First-principles data

When Bi2Se2Te (R-3m) is measured, the volume is 29.43 Å³/atom (diffraction). According to MACE-MPA-0+D3(BJ) (machine-learned potential), skippenite (Bi2Se2Te) (R-3m) has an atomic volume of 30.2 Å^3/atom. According to PBEsol, L10 NiPt (P4/mmm) has a unit-cell edge length a of 2.682 Å and a lattice parameter c of 3.565 Å. At the r2SCAN+D3(BJ) level, Sn substituting for In in InGa3Te2Se2 (P3m1) (25% Sn) shows a unit-cell edge length a of 3.998 Å, a lattice parameter c of 16.65 Å, an average distance from the dopant site to its 4 nearest neighbors of 2.713 Å and a lattice volume change on a per-atom basis of 0.582 %. At the PBEsol level, a neutral C antisite on the N site (C_N) in TaNbCN (R3m, rhombohedral) (28-atom cell) shows a density of electronic states g(E) within roughly 0.4 eV on either side of the Fermi level of 0.327 states/eV per atom. At the rVV10 level, a neutral vacant S site (Va_S) (site 3 of 4) in ordered W₀.₅Mo₀.₅S₂ (P-3m1, trigonal) (36-atom cell) shows an average outward relaxation of the first-neighbor shell around the defect of -0.009 Å and a maximum host-atom displacement of 0.084 Å. According to PBEsol, a PbZnO₂(010) slab (P2₁/m, monoclinic) (9.2 Å film) (remark: doubtful: the cells may differ in a second way, such as a distortion that only some of them made, so their differences needn't come from the stated change) has an EA of 2.85 eV. According to PBE, a neutral In antisite on the Te site (In_Te) (site 2 of 2) in In₄Te₃ (R-3m, rhombohedral) (28-atom cell, Te-rich) (remark: doubtful: it includes the strain energy of another functional's geometry) has a formation enthalpy of 1.66 eV. According to PBEsol, 2H-BaMnO₃ (P6₃/mmc, hexagonal) has a magnetic moment of 0.60 μ_B/atom. At the r2SCAN level, Li₃LaCSe (P3m1, trigonal) shows an effective mass of electrons of 0.81 m_e. At the PBEsol level, a PdNiSi₂(100) slab (Pmn2₁, orthorhombic) (8.5 Å film) shows a density of electronic states g(E) within roughly 0.2 eV on either side of the Fermi level of 0.400 states/eV per atom. According to rVV10, WMoSe4 (Pmma) has a unit-cell edge length a of 13.17 Å, a length of lattice vector b of 3.362 Å, a lattice parameter c of 5.823 Å, a ρ of 7.673 g/cm3, a ⟨dNN⟩ of 2.575 Å and an average spacing between adjacent layers of 6.585 Å. At the PBEsol level, a SrCdZnAs₂(11-20) slab (P3m1, trigonal) (4.3 Å film) shows an ionization potential of 4.34 eV.